Relaxed structures from a DFT study of Sr on Dy's site in Dy2O3 (Ia-3)

They can include metastable forms and reference structures, such as a clean host or a free molecule. Learned potentials proposed many of the starting structures, and made any amorphous part.

A periodic cell (Dy63O96Sr, charge -1), relaxed in r2SCAN:
160
Lattice="-10.5989 -10.5989 0 -10.5989 0 -10.5989 0 -10.5989 -10.5989" pbc="T T T"
O -12.202 -12.044 -20.019
O -14.861 -14.412 -19.82
O -17.264 -16.939 -19.699
Dy -13.596 -15.904 -18.546
Dy -12.929 -10.581 -18.537
Dy -15.892 -13.247 -18.204
Dy -10.621 -7.946 -18.205
O -17.266 -14.855 -17.397
O -14.533 -11.644 -17.379
O -9.228 -9.549 -17.403
O -16.939 -19.699 -17.264
O -14.855 -17.397 -17.265
O -11.636 -12.093 -17.235
O -19.7 -17.264 -16.938
O -14.397 -14.525 -16.937
O -12.088 -9.222 -16.898
Dy -13.247 -18.204 -15.891
Dy -15.898 -15.898 -15.898
Dy -18.546 -13.596 -15.904
Dy -13.243 -12.9 -15.893
Dy -10.595 -10.598 -15.899
Dy -7.95 -8.288 -15.906
O -14.412 -19.82 -14.861
O -17.397 -17.265 -14.855
O -12.091 -14.52 -14.851
O -9.093 -11.971 -14.851
O -14.405 -9.222 -14.852
O -11.644 -17.378 -14.533
O -16.937 -14.397 -14.525
O -14.851 -12.091 -14.52
O -9.546 -9.098 -14.524
O -11.644 -6.793 -14.523
O -14.525 -16.937 -14.397
O -19.821 -14.861 -14.412
O -9.222 -14.852 -14.405
O -11.968 -11.639 -14.387
O -6.675 -9.553 -14.404
Dy -15.904 -18.546 -13.596
Dy -10.594 -13.246 -13.592
Dy -2.993 -10.577 -13.252
Dy -18.205 -15.891 -13.248
Dy -12.901 -15.893 -13.243
Dy -13.592 -10.594 -13.247
Dy -8.289 -10.599 -13.248
Dy -12.909 -5.291 -13.248
Dy -10.582 -18.537 -12.93
Dy -15.893 -13.243 -12.901
Dy -5.291 -13.248 -12.909
Dy -10.599 -7.949 -12.909
O -12.044 -20.018 -12.202
O -9.222 -16.898 -12.087
O -14.52 -14.85 -12.091
O -6.674 -11.651 -12.1
O -17.235 -11.636 -12.093
O -11.97 -9.553 -12.093
O -9.227 -6.347 -12.105
O -11.639 -14.387 -11.968
O -20.019 -12.202 -12.044
O -9.553 -12.093 -11.97
O -14.85 -9.093 -11.971
O -4.3 -9.11 -11.975
O -6.346 -6.792 -11.975
O -11.648 -3.795 -11.97
O -12.1 -6.674 -11.652
O -12.093 -17.235 -11.636
O -17.379 -14.532 -11.644
O -6.794 -14.523 -11.644
O -14.387 -11.968 -11.64
O -3.795 -11.97 -11.648
O -9.104 -9.227 -11.645
Dy -7.946 -18.205 -10.621
Dy -10.598 -15.899 -10.595
Dy -13.246 -13.592 -10.594
Dy -18.537 -12.929 -10.582
Dy -7.949 -12.909 -10.599
Dy -15.899 -10.595 -10.598
Dy -10.598 -10.598 -10.598
Dy -5.298 -10.603 -10.6
Dy -13.249 -8.289 -10.599
Dy -2.661 -8.268 -10.616
Dy -7.951 -7.605 -10.604
Dy -10.6 -5.299 -10.603
Dy -5.299 -5.298 -10.599
Dy -13.252 -2.993 -10.576
O -12.093 -11.97 -9.553
O -6.811 -9.23 -9.559
O -14.404 -6.675 -9.553
O -3.819 -6.665 -9.554
O -9.105 -3.963 -9.561
O -9.098 -14.524 -9.546
O -17.403 -9.228 -9.549
O -9.549 -17.403 -9.228
O -14.852 -14.405 -9.223
O -16.898 -12.087 -9.222
O -6.347 -12.105 -9.227
O -11.645 -9.104 -9.227
O -1.179 -8.996 -9.154
O -9.558 -6.811 -9.23
O -11.971 -14.85 -9.093
O -9.227 -11.645 -9.104
O -3.963 -9.562 -9.105
O -14.524 -9.546 -9.098
O -6.677 -6.346 -9.107
O -11.975 -4.3 -9.11
O -9.154 -1.179 -8.996
Dy -10.598 -13.248 -8.289
Dy -15.906 -7.95 -8.289
Dy -5.305 -7.954 -8.298
Dy -10.616 -2.661 -8.268
Dy -7.605 -10.603 -7.951
Dy -8.297 -5.305 -7.954
Dy -2.993 -5.306 -7.95
Dy -8.289 -15.906 -7.95
Dy -18.205 -10.621 -7.946
Dy -12.909 -10.599 -7.949
Dy -10.604 -7.951 -7.605
Dy -5.293 -2.651 -7.602
O -14.523 -11.644 -6.793
O -9.23 -9.558 -6.811
O -11.975 -6.345 -6.792
O -1.378 -6.336 -6.785
O -6.673 -4.26 -6.8
O -9.553 -14.404 -6.675
O -11.652 -12.1 -6.674
O -6.347 -9.106 -6.678
O -4.261 -6.8 -6.673
O -9.553 -3.819 -6.665
O -6.792 -11.975 -6.346
O -12.105 -9.227 -6.347
O -9.107 -6.677 -6.347
O -3.801 -3.932 -6.343
O -6.785 -1.377 -6.336
Dy -13.248 -12.909 -5.292
Dy -10.602 -10.6 -5.299
Dy -5.299 -10.598 -5.3
Dy -7.954 -8.297 -5.305
Dy -2.652 -7.602 -5.293
Dy -10.599 -5.298 -5.299
Dy -5.3 -5.3 -5.3
Dy -0.001 -5.298 -5.299
Dy -7.95 -2.993 -5.306
Dy -5.3 0.001 -5.299
O -9.11 -11.975 -4.3
O -6.8 -6.673 -4.261
O -1.499 -3.933 -4.259
O -9.562 -9.105 -3.963
O -6.342 -3.801 -3.932
O -4.259 -1.498 -3.934
O -11.97 -11.648 -3.795
O -6.665 -9.553 -3.819
O -3.932 -6.343 -3.801
Dy -10.577 -13.252 -2.993
Dy -5.306 -7.95 -2.993
Dy -8.268 -10.616 -2.661
Dy -7.602 -5.293 -2.651
O -3.934 -4.259 -1.498
O -6.336 -6.785 -1.377
O -8.996 -9.154 -1.179
Dy -5.3 -5.299 0.001
Sr 0 0 0

A periodic cell (Dy63O96Sr, charge +1), relaxed in r2SCAN with forces of up to 0.12 eV/Å left:
160
Lattice="-10.5989 -10.5989 0 -10.5989 0 -10.5989 0 -10.5989 -10.5989" pbc="T T T"
O -12.202 -12.021 -19.969
O -14.862 -14.384 -19.811
O -17.254 -16.923 -19.72
Dy -13.59 -15.902 -18.535
Dy -12.934 -10.568 -18.515
Dy -15.901 -13.237 -18.195
Dy -10.605 -7.954 -18.224
O -17.275 -14.845 -17.393
O -14.539 -11.64 -17.371
O -9.23 -9.557 -17.4
O -16.937 -19.693 -17.271
O -14.857 -17.389 -17.273
O -11.637 -12.101 -17.209
O -19.696 -17.261 -16.953
O -14.403 -14.519 -16.938
O -12.078 -9.222 -16.903
Dy -15.904 -21.183 -15.899
Dy -13.253 -18.19 -15.889
Dy -21.186 -15.941 -15.948
Dy -15.891 -15.898 -15.894
Dy -10.599 -15.881 -15.883
Dy -18.52 -13.602 -15.927
Dy -13.25 -12.903 -15.874
Dy -10.598 -10.599 -15.885
Dy -7.946 -8.289 -15.906
O -14.409 -19.811 -14.871
O -17.4 -17.264 -14.861
O -14.409 -9.218 -14.853
O -12.09 -14.515 -14.844
O -9.092 -11.96 -14.843
O -11.66 -6.808 -14.55
O -11.646 -17.377 -14.532
O -19.821 -14.88 -14.464
O -16.953 -14.4 -14.524
O -14.883 -12.078 -14.51
O -9.546 -9.082 -14.521
O -14.527 -16.932 -14.402
O -9.213 -14.841 -14.389
O -11.98 -11.633 -14.368
O -6.673 -9.548 -14.411
Dy -15.902 -18.544 -13.601
Dy -10.595 -13.238 -13.582
Dy -18.207 -15.904 -13.254
Dy -2.992 -10.557 -13.262
Dy -12.985 -5.384 -13.336
Dy -12.91 -15.882 -13.244
Dy -13.605 -10.589 -13.243
Dy -8.281 -10.591 -13.248
Dy -10.588 -18.523 -12.933
Dy -15.932 -13.25 -12.897
Dy -5.264 -13.228 -12.907
Dy -10.591 -7.941 -12.918
O -12.023 -20.035 -12.207
O -9.211 -16.911 -12.09
O -14.54 -14.831 -12.107
O -17.444 -11.696 -12.055
O -6.658 -11.65 -12.111
O -11.986 -9.505 -12.097
O -9.231 -6.33 -12.089
O -11.653 -14.377 -11.966
O -9.549 -12.08 -11.968
O -14.877 -9.089 -11.973
O -4.289 -9.103 -11.984
O -6.351 -6.796 -11.984
O -9.108 -9.211 -11.652
O -12.098 -6.561 -11.662
O -11.133 -3.296 -11.707
O -10.021 -2.263 -11.704
O -12.089 -17.234 -11.645
O -17.392 -14.553 -11.628
O -6.74 -14.515 -11.647
O -14.463 -11.957 -11.645
O -3.779 -11.95 -11.637
Dy -7.945 -18.199 -10.625
Dy -15.885 -15.914 -10.609
Dy -10.603 -15.891 -10.607
Dy -13.264 -13.576 -10.603
Dy -7.937 -12.902 -10.607
Dy -15.935 -10.58 -10.597
Dy -10.595 -10.582 -10.608
Dy -5.296 -10.587 -10.606
Sr -0.027 -10.582 -10.562
Dy -13.261 -8.267 -10.604
Dy -2.655 -8.268 -10.623
Dy -7.925 -7.617 -10.606
Dy -15.878 -5.296 -10.597
Dy -18.497 -13.016 -10.462
Dy -10.528 -5.356 -10.505
Dy -13.288 -2.919 -10.482
O -9.094 -14.516 -9.56
O -12.102 -11.952 -9.57
O -6.803 -9.229 -9.564
O -3.808 -6.665 -9.563
O -17.417 -9.225 -9.545
O -14.398 -6.662 -9.549
O -9.069 -4.005 -9.476
O -9.541 -17.399 -9.24
O -14.858 -14.409 -9.228
O -16.899 -12.111 -9.221
O -6.344 -12.094 -9.225
O -11.662 -9.076 -9.238
O -1.168 -9.007 -9.164
O -9.54 -6.818 -9.221
O -11.977 -14.835 -9.108
O -9.229 -11.632 -9.119
O -3.957 -9.56 -9.105
O -14.539 -9.549 -9.131
O -6.666 -6.349 -9.106
O -11.978 -4.293 -9.14
O -9.148 -1.189 -9.013
Dy -10.599 -13.239 -8.307
Dy -5.294 -7.952 -8.305
Dy -15.908 -7.944 -8.293
Dy -10.612 -2.661 -8.24
Dy -8.288 -15.896 -7.972
Dy -12.914 -10.587 -7.971
Dy -7.61 -10.595 -7.968
Dy -2.986 -5.303 -7.97
Dy -18.211 -10.612 -7.931
Dy -8.258 -5.321 -7.904
Dy -10.616 -7.942 -7.607
Dy -5.279 -2.648 -7.597
O -14.514 -11.636 -6.798
O -9.23 -9.543 -6.825
O -11.971 -6.33 -6.794
O -1.373 -6.347 -6.809
O -6.654 -4.249 -6.788
O -9.566 -14.393 -6.676
O -11.637 -12.085 -6.679
O -6.343 -9.097 -6.685
O -4.256 -6.798 -6.677
O -9.538 -3.812 -6.64
O -12.1 -9.216 -6.353
O -6.808 -11.957 -6.336
O -9.119 -6.673 -6.341
O -3.782 -3.932 -6.341
O -6.776 -1.374 -6.339
Dy -7.944 -8.253 -5.351
Dy -13.273 -12.882 -5.326
Dy -5.279 -10.593 -5.325
Dy -10.611 -10.55 -5.338
Dy -2.648 -7.631 -5.335
Dy -5.307 -5.288 -5.322
Dy -7.944 -2.976 -5.287
O -6.789 -6.659 -4.265
O -9.091 -11.956 -4.198
O -1.518 -3.941 -4.198
O -9.537 -9.071 -3.993
O -6.315 -3.798 -3.925
O -4.248 -1.488 -3.94
O -11.97 -11.624 -3.849
O -6.649 -9.522 -3.829
O -3.933 -6.351 -3.811
Dy -10.595 -13.257 -3.226
Dy -5.301 -7.935 -2.995
Dy -8.188 -10.48 -2.759
Dy -7.593 -5.28 -2.648
O -3.788 -4.21 -1.475
O -6.316 -6.773 -1.38
O -8.99 -9.211 -1.188

A periodic cell (Dy31O48Sr, charge +1), relaxed in HSE06 with forces of up to 0.43 eV/Å left:
80
Lattice="0 0 -10.5989 0 10.5989 0 10.5989 0 0" pbc="T T T"
Sr 10.558 0.023 -10.584
Dy 0.068 5.239 -10.526
Dy 7.899 7.684 -10.509
Dy 2.7 8.182 -10.495
O 3.771 1.361 -9.565
O 6.797 3.935 -9.569
O 1.537 6.596 -9.493
O 8.992 9.195 -9.411
O 9.428 1.602 -9.198
O 1.072 3.76 -9.243
O 9.214 6.314 -9.157
O 6.332 6.805 -9.229
O 4.292 9.073 -9.232
O 6.63 1.035 -9.141
O 3.948 4.26 -9.133
O 1.436 9.432 -9.061
Dy 5.293 2.643 -8.319
Dy 10.584 7.941 -8.281
Dy 8.254 0.033 -7.95
Dy 7.608 5.287 -7.967
Dy 2.982 10.58 -7.964
Dy 2.344 5.268 -7.935
Dy 10.577 2.637 -7.633
Dy 5.314 7.952 -7.597
O 1.365 1.04 -6.838
O 9.223 4.255 -6.823
O 3.937 6.348 -6.801
O 6.669 9.555 -6.789
O 4.26 1.502 -6.694
O 6.335 3.793 -6.69
O 1.043 6.791 -6.658
O 9.569 9.088 -6.63
O 1.485 3.924 -6.359
O 9.109 1.372 -6.327
O 6.816 6.663 -6.343
O 3.801 9.229 -6.341
Dy 2.654 2.333 -5.364
Dy 5.312 0.008 -5.337
Dy 10.592 0.032 -5.331
Dy 7.943 2.971 -5.34
Dy 0.003 5.266 -5.343
Dy 5.293 5.297 -5.33
Dy 2.676 7.6 -5.321
Dy 7.923 8.307 -5.308
O 6.784 1.38 -4.279
O 3.797 3.935 -4.281
O 9.079 6.658 -4.198
O 1.516 9.237 -4.193
O 1.065 1.536 -3.991
O 9.533 3.793 -3.968
O 1.38 6.316 -3.857
O 4.272 6.795 -3.936
O 6.32 9.115 -3.934
O 3.943 1.066 -3.841
O 6.659 4.246 -3.82
O 9.223 9.573 -3.819
Dy 0.004 7.939 -3.22
Dy 5.292 2.655 -3.016
Dy 2.408 0.106 -2.758
Dy 7.598 0.035 -2.663
Dy 8.208 5.22 -2.742
Dy 2.999 5.302 -2.664
Dy 0.016 2.67 -2.354
Dy 5.297 7.958 -2.31
O 9.165 1.192 -1.608
O 1.379 4.281 -1.501
O 6.791 6.401 -1.502
O 3.772 9.489 -1.484
O 6.286 1.498 -1.395
O 4.274 3.811 -1.401
O 1.587 1.373 -1.186
O 9.098 4.068 -1.072
O 10.072 7.326 -1.098
O 0.562 8.346 -1.098
O 6.761 9.251 -1.051
O 3.85 6.647 -1.047
Dy 5.263 0.016 -0.016
Dy 7.93 2.342 -0.039
Dy 2.673 2.975 -0.041
Dy 5.329 5.282 -0.019

A periodic cell (Dy31O48Sr, charge -1), relaxed in HSE06:
80
Lattice="0 0 -10.5989 0 10.5989 0 10.5989 0 0" pbc="T T T"
Dy 7.948 7.611 -10.579
Dy 2.653 8.271 -10.585
O 3.781 1.365 -9.556
O 6.782 3.929 -9.558
O 1.499 6.64 -9.558
O 9.007 9.169 -9.443
O 9.438 1.591 -9.171
O 1.044 3.782 -9.236
O 6.338 6.783 -9.223
O 4.292 9.099 -9.226
O 6.639 1.043 -9.1
O 3.93 4.257 -9.104
O 9.222 6.304 -9.103
O 1.429 9.439 -9.01
Dy 5.286 2.641 -8.296
Dy 10.58 7.944 -8.275
Dy 2.305 5.288 -7.959
Dy 7.602 5.285 -7.954
Dy 2.988 10.577 -7.952
Dy 8.271 0.016 -7.947
Dy 10.576 2.649 -7.613
Dy 5.313 7.951 -7.607
O 1.364 1.045 -6.819
O 9.219 4.259 -6.786
O 3.932 6.338 -6.808
O 6.668 9.556 -6.785
O 4.256 1.497 -6.67
O 6.337 3.792 -6.668
O 1.042 6.783 -6.672
O 9.555 9.098 -6.642
O 9.098 1.375 -6.308
O 1.496 3.931 -6.345
O 6.804 6.665 -6.34
O 3.813 9.22 -6.342
Dy 5.298 -0.001 -5.301
Dy 10.597 0.001 -5.302
Dy 2.64 2.306 -5.314
Dy 7.95 2.994 -5.287
Dy -0.001 5.299 -5.302
Dy 5.298 5.299 -5.302
Dy 2.647 7.604 -5.315
Dy 7.955 8.293 -5.292
O 6.783 1.378 -4.263
O 3.792 3.933 -4.263
O 9.1 6.668 -4.259
O 1.497 9.224 -4.297
O 1.042 1.5 -3.961
O 9.555 3.817 -3.932
O 4.26 6.805 -3.936
O 6.341 9.1 -3.933
O 3.928 1.043 -3.819
O 6.664 4.261 -3.796
O 1.378 6.338 -3.817
O 9.232 9.552 -3.785
Dy 5.285 2.647 -2.997
Dy 0.022 7.949 -2.99
Dy 7.609 0.023 -2.652
Dy 2.325 10.581 -2.657
Dy 2.994 5.314 -2.65
Dy 8.291 5.31 -2.643
Dy 0.015 2.654 -2.329
Dy 5.309 7.957 -2.308
O 9.168 1.158 -1.593
O 1.374 4.293 -1.502
O 6.666 6.342 -1.5
O 3.958 9.556 -1.502
O 6.303 1.498 -1.377
O 4.258 3.814 -1.382
O 9.551 6.817 -1.368
O 1.158 9.008 -1.432
O 1.59 1.429 -1.162
O 9.098 3.959 -1.045
O 3.815 6.669 -1.045
O 6.815 9.233 -1.049
Dy 5.299 0 -0.002
Sr 10.598 0 -0.002
Dy 7.943 2.326 -0.021
Dy 2.648 2.988 -0.024
Dy 0 5.3 -0.003
Dy 5.298 5.298 -0.003

A periodic cell (Dy31O48Sr, net moment 1 μB), relaxed in HSE06 with forces of up to 0.16 eV/Å left:
80
Lattice="0 0 -10.5989 0 10.5989 0 10.5989 0 0" pbc="T T T"
Dy 7.951 7.603 -10.579
Dy 2.656 8.271 -10.578
O 3.843 1.36 -9.556
O 6.764 3.948 -9.571
O 1.508 6.623 -9.553
O 9.013 9.174 -9.43
O 9.351 1.681 -9.201
O 1.005 3.714 -9.24
O 6.34 6.787 -9.22
O 4.302 9.102 -9.225
O 6.771 1.087 -9.117
O 3.919 4.243 -9.097
O 9.231 6.303 -9.103
O 1.421 9.45 -9.018
Dy 5.298 2.662 -8.291
Dy 10.595 7.93 -8.27
Dy 2.307 5.282 -7.953
Dy 7.608 5.292 -7.955
Dy 2.996 10.579 -7.958
Dy 8.249 10.515 -7.881
Dy 5.298 7.93 -7.606
Dy 0.011 2.689 -7.53
O 1.369 1.046 -6.818
O 9.222 4.268 -6.77
O 3.922 6.325 -6.811
O 6.661 9.541 -6.787
O 4.269 1.494 -6.676
O 6.345 3.798 -6.671
O 1.048 6.775 -6.668
O 9.552 9.073 -6.625
O 9.101 1.367 -6.368
O 1.49 3.926 -6.336
O 6.801 6.663 -6.34
O 3.81 9.217 -6.349
Dy 2.654 2.295 -5.31
Dy 7.945 2.992 -5.288
Dy 5.297 5.298 -5.301
Dy 10.597 5.313 -5.283
Dy 2.648 7.603 -5.311
Dy 7.951 8.268 -5.269
Dy 0.011 10.586 -5.295
Dy 5.285 10.591 -5.294
O 6.785 1.37 -4.275
O 3.786 3.931 -4.269
O 1.5 9.226 -4.292
O 9.105 6.671 -4.249
O 1.043 1.494 -3.962
O 9.554 3.813 -3.935
O 4.263 6.803 -3.938
O 6.342 9.097 -3.934
O 3.925 1.037 -3.824
O 6.666 4.253 -3.802
O 1.379 6.343 -3.808
O 9.237 9.555 -3.783
Dy 5.271 2.653 -3.017
Dy 0.026 7.949 -2.984
Dy 7.611 0.012 -2.668
Dy 8.285 5.32 -2.654
Dy 2.33 10.582 -2.651
Dy 2.993 5.311 -2.649
Dy 0.024 2.656 -2.337
Dy 5.309 7.95 -2.311
O 9.156 1.173 -1.583
O 1.383 4.28 -1.492
O 6.664 6.341 -1.495
O 3.97 9.566 -1.487
O 6.272 1.486 -1.403
O 4.264 3.811 -1.381
O 9.557 6.814 -1.364
O 1.159 9.013 -1.424
O 1.577 1.413 -1.145
O 9.102 3.974 -1.067
O 3.807 6.677 -1.051
O 6.83 9.23 -1.053
Dy 7.853 2.403 -0.153
Dy 2.659 2.967 -0.027
Dy 0.003 5.299 -0.007
Dy 5.278 5.317 0
Dy 5.314 10.571 -0.01
Sr 10.584 10.56 -0.036

A periodic cell (Dy31O48Sr, charge +1), relaxed in DD-RSH-CAM:
80
Lattice="0 0 -10.5989 0 10.5989 0 10.5989 0 0" pbc="T T T"
Sr 10.555 0.025 -10.585
Dy 0.067 5.24 -10.525
Dy 7.904 7.679 -10.513
Dy 2.696 8.186 -10.497
O 3.781 1.364 -9.562
O 6.789 3.935 -9.566
O 1.536 6.597 -9.488
O 8.994 9.19 -9.406
O 9.426 1.598 -9.194
O 1.076 3.768 -9.241
O 9.217 6.316 -9.157
O 6.336 6.803 -9.226
O 4.287 9.075 -9.232
O 6.632 1.038 -9.143
O 3.946 4.255 -9.134
O 1.44 9.432 -9.066
Dy 5.296 2.644 -8.313
Dy 10.587 7.942 -8.283
Dy 7.609 5.287 -7.969
Dy 2.982 10.581 -7.966
Dy 8.254 0.031 -7.949
Dy 2.348 5.269 -7.931
Dy 10.577 2.639 -7.635
Dy 5.31 7.95 -7.601
O 1.367 1.042 -6.832
O 9.224 4.256 -6.818
O 3.938 6.35 -6.796
O 6.667 9.548 -6.789
O 4.257 1.498 -6.695
O 6.338 3.799 -6.69
O 1.046 6.79 -6.655
O 9.566 9.09 -6.633
O 1.482 3.924 -6.363
O 9.113 1.373 -6.332
O 6.813 6.663 -6.347
O 3.802 9.229 -6.344
Dy 2.658 2.337 -5.365
Dy 5.314 0.009 -5.34
Dy 10.592 0.031 -5.33
Dy 7.941 2.968 -5.345
Dy 0.005 5.266 -5.34
Dy 5.294 5.297 -5.331
Dy 2.675 7.601 -5.321
Dy 7.921 8.306 -5.311
O 6.781 1.382 -4.28
O 3.803 3.934 -4.281
O 9.081 6.656 -4.195
O 1.515 9.239 -4.185
O 1.066 1.535 -3.993
O 9.529 3.794 -3.971
O 3.946 1.072 -3.851
O 1.382 6.32 -3.855
O 4.27 6.792 -3.934
O 6.321 9.115 -3.934
O 6.66 4.241 -3.827
O 9.22 9.57 -3.825
Dy 0.001 7.939 -3.212
Dy 5.293 2.654 -3.015
Dy 2.413 0.117 -2.762
Dy 7.596 0.034 -2.666
Dy 8.206 5.214 -2.746
Dy 2.999 5.298 -2.667
Dy 0.018 2.672 -2.355
Dy 5.298 7.956 -2.311
O 9.158 1.198 -1.609
O 1.38 4.278 -1.496
O 6.79 6.396 -1.502
O 3.775 9.491 -1.487
O 6.289 1.497 -1.395
O 4.274 3.815 -1.399
O 1.588 1.378 -1.193
O 9.101 4.064 -1.077
O 3.848 6.647 -1.052
O 10.077 7.326 -1.09
O 0.529 8.332 -1.077
O 6.761 9.248 -1.053
Dy 5.263 0.013 -0.017
Dy 7.929 2.342 -0.035
Dy 2.674 2.974 -0.04
Dy 5.328 5.288 -0.015

A periodic cell (Dy31O48Sr, charge -1), relaxed in DD-RSH-CAM:
80
Lattice="0 0 -10.5989 0 10.5989 0 10.5989 0 0" pbc="T T T"
Dy 7.949 7.612 -10.58
Dy 2.649 8.274 -10.587
O 3.784 1.367 -9.553
O 6.781 3.927 -9.557
O 1.497 6.642 -9.557
O 9.013 9.17 -9.447
O 9.443 1.585 -9.172
O 1.047 3.786 -9.234
O 6.34 6.782 -9.223
O 4.288 9.101 -9.226
O 6.641 1.045 -9.102
O 3.929 4.255 -9.105
O 9.221 6.308 -9.106
O 1.428 9.444 -9.016
Dy 5.287 2.641 -8.296
Dy 10.582 7.947 -8.278
Dy 8.274 0.014 -7.951
Dy 2.305 5.289 -7.959
Dy 7.604 5.286 -7.954
Dy 2.987 10.578 -7.953
Dy 10.578 2.648 -7.614
Dy 5.313 7.952 -7.608
O 1.366 1.047 -6.815
O 9.218 4.257 -6.785
O 3.931 6.341 -6.806
O 6.67 9.555 -6.784
O 4.254 1.496 -6.67
O 6.34 3.794 -6.669
O 1.043 6.782 -6.674
O 9.554 9.1 -6.645
O 9.1 1.376 -6.312
O 1.495 3.93 -6.347
O 6.802 6.666 -6.343
O 3.815 9.219 -6.344
Dy 5.298 -0.001 -5.301
Dy 10.597 0.001 -5.302
Dy 2.64 2.306 -5.312
Dy 7.951 2.992 -5.287
Dy -0.001 5.3 -5.302
Dy 5.298 5.299 -5.302
Dy 2.646 7.605 -5.315
Dy 7.956 8.292 -5.293
O 6.781 1.378 -4.26
O 3.794 3.932 -4.26
O 9.101 6.668 -4.257
O 1.495 9.223 -4.293
O 1.043 1.498 -3.959
O 9.554 3.817 -3.93
O 4.257 6.803 -3.935
O 6.343 9.101 -3.932
O 3.926 1.044 -3.819
O 6.665 4.258 -3.799
O 1.378 6.341 -3.818
O 9.23 9.549 -3.788
Dy 5.286 2.647 -2.996
Dy 0.021 7.949 -2.988
Dy 7.611 0.021 -2.652
Dy 2.322 10.583 -2.654
Dy 2.993 5.313 -2.649
Dy 8.291 5.308 -2.643
Dy 0.013 2.65 -2.326
Dy 5.307 7.957 -2.308
O 9.169 1.153 -1.588
O 1.375 4.289 -1.5
O 6.667 6.344 -1.499
O 3.955 9.555 -1.5
O 6.307 1.496 -1.378
O 4.256 3.815 -1.382
O 9.549 6.813 -1.37
O 1.153 9.014 -1.431
O 1.584 1.428 -1.157
O 6.812 9.232 -1.052
O 9.1 3.957 -1.046
O 3.816 6.671 -1.046
Dy 5.299 -0.001 -0.001
Sr 10.598 0 -0.002
Dy 7.947 2.323 -0.019
Dy 2.648 2.987 -0.023
Dy 0 5.3 -0.003
Dy 5.298 5.298 -0.003

A periodic cell (Dy31O48Sr, net moment 1 μB), relaxed in DD-RSH-CAM:
80
Lattice="0 0 -10.5989 0 10.5989 0 10.5989 0 0" pbc="T T T"
Dy 5.277 5.312 -10.596
Dy 7.946 7.598 -10.581
Dy 2.657 8.272 -10.583
O 3.828 1.359 -9.552
O 6.766 3.948 -9.565
O 1.506 6.63 -9.55
O 9.004 9.171 -9.427
O 9.424 1.702 -9.215
O 1.021 3.733 -9.23
O 6.337 6.786 -9.219
O 4.293 9.097 -9.222
O 6.748 1.086 -9.128
O 3.92 4.244 -9.096
O 9.227 6.307 -9.106
O 1.422 9.446 -9.017
Dy 5.301 2.649 -8.294
Dy 10.589 7.928 -8.272
Dy 2.313 5.293 -7.952
Dy 7.606 5.298 -7.952
Dy 2.996 10.576 -7.954
Dy 8.226 10.518 -7.896
Dy 5.296 7.93 -7.605
Dy 0.042 2.713 -7.515
O 1.378 1.053 -6.805
O 9.227 4.274 -6.771
O 3.925 6.331 -6.805
O 6.66 9.537 -6.786
O 4.268 1.491 -6.673
O 6.349 3.798 -6.674
O 1.05 6.78 -6.665
O 9.544 9.082 -6.633
O 9.103 1.377 -6.411
O 1.503 3.935 -6.328
O 6.797 6.664 -6.338
O 3.812 9.213 -6.345
Dy 2.66 2.295 -5.3
Dy 7.949 2.991 -5.297
Dy -0.001 5.317 -5.28
Dy 5.298 5.295 -5.302
Dy 2.65 7.602 -5.305
Dy 7.951 8.271 -5.274
Dy 0.004 10.592 -5.301
Dy 5.285 10.589 -5.294
O 6.789 1.369 -4.28
O 3.794 3.928 -4.263
O 1.493 9.227 -4.295
O 9.104 6.672 -4.247
O 1.04 1.495 -3.96
O 9.552 3.812 -3.939
O 4.262 6.797 -3.934
O 6.343 9.096 -3.932
O 3.927 1.04 -3.824
O 6.671 4.25 -3.808
O 1.379 6.345 -3.807
O 9.234 9.557 -3.788
Dy 5.279 2.653 -3.018
Dy 0.024 7.948 -2.988
Dy 7.608 0.01 -2.667
Dy 8.287 5.312 -2.652
Dy 2.325 10.583 -2.654
Dy 2.992 5.307 -2.646
Dy 0.015 2.655 -2.332
Dy 5.306 7.947 -2.308
O 9.144 1.175 -1.567
O 1.38 4.275 -1.49
O 6.665 6.338 -1.494
O 3.963 9.559 -1.49
O 6.271 1.483 -1.405
O 4.268 3.81 -1.383
O 9.553 6.81 -1.366
O 1.162 9.008 -1.436
O 1.569 1.418 -1.146
O 9.098 3.963 -1.059
O 3.81 6.673 -1.051
O 6.822 9.227 -1.055
Dy 7.834 2.384 -0.137
Sr 10.585 10.532 -0.054
Dy 2.661 2.972 -0.025
Dy 0.003 5.298 -0.004
Dy 5.308 10.573 0.001
